r2SCAN gives orthorhombic Cd2Zn3S3Se2 [Imm2] (+1% biaxial strain in the (010) plane) (remark: without LO-TO splitting) a top optical phonon of 305 cm-1.
LDA gives zinc-blende ZnSe [F-43m] (+3% uniaxial strain along [001]) (remark: without LO-TO splitting) a top optical phonon of 217 cm-1. Experimentally, unstrained ZnSe (zincblende, F-43m) has a highest zone-centre phonon of 207 cm⁻¹ (Raman scattering).
HSE06 gives orthorhombic ScIr2AgB2 [Cmmm] (remark: without LO-TO splitting) a top optical phonon of 672 cm-1.
PET-OMat-S (machine-learned potential) predicts that tetragonal BaMnGe [P4/nmm] (-1% biaxial strain in the (100) plane) (remark: without LO-TO splitting) has a top optical phonon of 246 cm-1.
r2SCAN gives orthorhombic Sc3GaInN5 [Imm2] (remark: without LO-TO splitting) a top optical phonon of 657 cm-1.
PBEsol predicts that rhombohedral Li4ZnN2 [R-3m] (remark: without LO-TO splitting) has a top optical phonon of 710 cm-1.
r2SCAN gives NaGaBr3 [C2/m] (remark: without LO-TO splitting) a top optical phonon of 314 cm-1.
MACE-MPA-0 (machine-learned potential) predicts that tetragonal LaZnN [P42/mmc] (remark: without LO-TO splitting) has a top optical phonon of 542 cm-1.
HSEsol predicts that tetragonal ZrNbRe2 [P4/mmm] (remark: without LO-TO splitting) has a top optical phonon of 299 cm-1.
r2SCAN gives rhombohedral PbSnSSe [R-3m] (-3% biaxial strain in the (0001) plane) (remark: without LO-TO splitting) a top optical phonon of 233 cm-1.
r2SCAN predicts that cubic Pt4AlGa3Ge4 [P-43m] (-2% uniaxial strain along [001]) (remark: without LO-TO splitting) has a top optical phonon of 284 cm-1.
PET-MAD-S 1.6+D3(BJ) (machine-learned potential) predicts that tetragonal Ba2Ag2SeTeF2 [P4mm] (remark: without LO-TO splitting) has a top optical phonon of 259 cm-1.
LDA gives RbMgBi [P4/nmm] (-1.5% biaxial strain in the (110) plane) (remark: without LO-TO splitting) a top optical phonon of 251 cm-1.
PBEsol gives trigonal MgZn3Se3Te [P3m1] (+1% biaxial strain in the (11-20) plane) (remark: without LO-TO splitting) a top optical phonon of 297 cm-1.
PBEsol predicts that rhombohedral MgAgCl3 [R-3] (+3% biaxial strain in the (0001) plane) (remark: without LO-TO splitting) has a top optical phonon of 280 cm-1.
PET-OMat-S (machine-learned potential) gives RbAcSeTe [R3m] (remark: without LO-TO splitting) a top optical phonon of 127 cm-1.